Simulation summary

PBE0@PBE gives MgZnO2 (P-6m2, hexagonal) a calculated smallest valence-to-conduction band gap at the same k-point of 4.599 eV. As measured, MgZnO2 (alloy, P63mc) has a band gap of 4.5 eV (film).
HSE06@PBE gives In2Ge2O7 (Fd-3m) (+2.4% uniaxial strain along [111]) a calculated smallest valence-to-conduction band gap at the same k-point of 2.678 eV. Experiment gives unstrained In2Ge2O7 (C2/m) a band gap of 4.43 eV.
DFT-PBE predicts that Fe6GaBi (P-6m2, hexagonal) (non-spin-polarized) has a D(E) averaged from about 0.2 eV below to about 0.2 eV above E_F of 2.695 states/eV per atom and a total energy with respect to the ferromagnetically initialised solution of 432.0 meV per Fe atom.
rev-vdW-DF2 gives Sn4S2SeTe (Pm, monoclinic) a unit-cell parameter a of 4.569 Å, a unit-cell edge length b of 4.168 Å, a unit cell dimension c of 23.22 Å, a density ρ of 5.601 g cm⁻³, an average nearest-neighbor distance ⟨d_NN⟩ of 2.728 Å and a conventional unit-cell parameter β of 90.50 °.
MACE-MPA-0 (machine-learned potential) gives MgSnCSe (R3m, rhombohedral) (-1.6% uniaxial deformation along [11-20]) a minimum optical phonon frequency ω_min at the Γ point (imaginary modes negative) of 89.35 cm^-1.
DFT-PBE predicts that NiTa2O6 (P42/mnm) (spins alternating (001) planes) (remark: doubtful: it includes the strain energy of another functional's geometry) has an E − E(FM start) of 2.58 meV per Ni atom.
DFT-PBEsol predicts that ZnHgS2 (P-4m2) has a θ_D^el of 228.9 K.
DFT-PBE predicts that Ba2LaTaO6 (R-3, rhombohedral) (+4.5% equibiaxial strain in (0001)) has an average volume per atom of 17.4 A^3/atom.
PET-OMat-S (machine-learned potential) predicts that VFeNiSi (I-4m2, tetragonal) (4 GPa) has an average volume per atom of 11.2 A^3/atom.
GLLB-SC predicts that rhombohedral silver bismuth diselenide (+1.6% (10-10) biaxial strain, out-of-plane dimension fixed) has a calculated band gap of 0.83 eV. Experimentally, unstrained AgBiSe2 (P-3m1) has a band gap of 0.6 eV (at an unstated temperature).
HSE06@PBE gives a sheet of MoSe2 an IP of 5.39 eV.
WC predicts that ZnGe4S5 (I4/mmm) (at 6 GPa) has an average volume per atom of 17.6 A^3/atom.
DFT-PBE gives an ultrathin sheet of NbWS2Se2 (remark: doubtful) a work function of 5.35 eV.
DFT-PBE gives GeSi7 (I-42m, tetragonal) (-0.5% equibiaxial strain in (001)) a strain perpendicular to the (001) plane of 0.369 %.
DFT-PBEsol gives Y6ScAlN8 (C2/m) (+1% biaxial strain in the (001) plane, other dimensions held) a strain energy E_s of 3.421 meV/atom and an average in-plane stress (σ_xx + σ_yy)/2 (tensile > 0) of 4.241 GPa.
DFT-PBE gives Fe8Cu2Zn3B4 (Cmmm, orthorhombic) a total magnetic moment per atom of 0.66 μB/atom.